DFT results

Crystal	Symmetry	Case	Functional	Remark	EA [eV]	experiment
γ-InSe	R3m	atomically thin sheet, 3 layers thick	vdW-DF-cx	-	4.72	InSe (layered, R3m): electron affinity = 4.45 eV (few layers)
Ti2CO2	I-4m2	(100) surface, 9.8 Å film	PBEsol	-	4.19	-
F6K2Ti(10-10)	P-3m1	film thickness 9.9 Å	r2SCAN	-	2.39	-
α-NaS	P-62m	(10-10) surface, 17.7 Å film	PBEsol	-	3.50	-
PbHgSeTe	P63mc	sheet, 2 layers	PBE+D3(BJ)	doubtful	5.46	-
NSc	-	(001)-oriented film, roughly 11 Å in thickness, outermost Sc sites occupied by In	revPBE	-	3.59	-
Cd2HgMg2Se4Te(100)	C2	film thickness 4.8 Å	HSE06@PBE	-	4.12	-
wurtzite CSn(10-10)	-	d_slab = 15.4 Å, hydrogen termination	PW91	-	2.67	-
Cd3S2Se(010)	Imm2	film thickness 12.6 Å	LDA	-	4.88	-
ordered Al0.5Ga0.5Te	-	Pb atom occupying a Ga lattice site in a sheet, 20% Pb doping	PBEsol	-	4.28	-
PbSnTe2(11-20)	R-3m	film thickness 9.0 Å	HSE06@PBE	-	3.72	-
ordered Sc0.75In0.25N(11-20)	R-3m	film thickness 6.5 Å	PBE	-	3.06	-